DFT results

compound	symmetry	system	functional	result	lab value
ScAlN2	R3m	+3% uniaxial strain along [0001]	GGA-PBEsol	a-axis lattice constant 3.228 Å; unit-cell edge length c 16.69 Å; ρ 3.307 g/cm^3; mean nearest-neighbour distance 1.966 Å; minimum first-shell coordination distance d_min of N 1.927 Å; largest N–ligand distance in the first coordination shell 2.172 Å	-
TaMn4Ru	F-43m	+1% biaxial strain in the (111) plane	r2SCAN meta-GGA	a-axis lattice constant 6.656 Å; ρ 11.30 g/cm^3; mean nearest-neighbour distance 2.450 Å; minimum first-shell coordination distance d_min of Mn 2.308 Å; largest Mn–ligand distance in the first coordination shell 2.386 Å; relative change in the (111) interplanar spacing -0.803 %	-
Ti2MoC2Si	P3m1	-	r2SCAN meta-GGA	a-axis lattice constant 3.059 Å; unit-cell edge length c 17.68 Å; ρ 5.650 g/cm^3; mean nearest-neighbour distance 2.201 Å	-
orthorhombic MgSiN2	Pna21	+2.4% uniaxial strain along [100]	r2SCAN meta-GGA	a-axis lattice constant 5.398 Å; cell parameter along the b axis 6.390 Å; unit-cell edge length c 4.974 Å; ρ 3.113 g/cm^3; mean nearest-neighbour distance 1.826 Å; minimum first-shell coordination distance d_min of N 1.732 Å	MgSiN2 (Pna21): a = 5.272, b = 6.473, c = 4.986 Å (300 K, time-of-flight neutron powder diffraction, on the paper's own axes); unstrained MgSiN2 (Pna21): density = 3.12 g/cm³ (X-ray density, X-ray powder diffraction)
Cs2Al2P2S	C2/m	-1% biaxial strain in the (001) plane	HSE06 hybrid DFT	a-axis lattice constant 12.99 Å; cell parameter along the b axis 3.939 Å; unit-cell edge length c 8.763 Å; ρ 3.545 g/cm^3; mean nearest-neighbour distance 2.623 Å; minimum first-shell coordination distance d_min of Cs 3.375 Å	-
Sr3Bi2Se6	R-3m	-	r²SCAN+rVV10	a-axis lattice constant 4.297 Å; unit-cell edge length c 61.42 Å; ρ 5.856 g/cm^3; mean nearest-neighbour distance 3.010 Å	-
CaLa2Ga3	P4/mmm	-	r2SCAN meta-GGA	a-axis lattice constant 3.711 Å; unit-cell edge length c 11.34 Å; ρ 5.605 g/cm^3; mean nearest-neighbour distance 3.213 Å	-
Sb4Se3Te3	Cm	-	HSE06+D3	a-axis lattice constant 20.26 Å; cell parameter along the b axis 4.128 Å; unit-cell edge length c 7.157 Å; ρ 6.186 g/cm^3; mean nearest-neighbour distance 2.889 Å; conventional unit-cell parameter β 96.86 degrees	-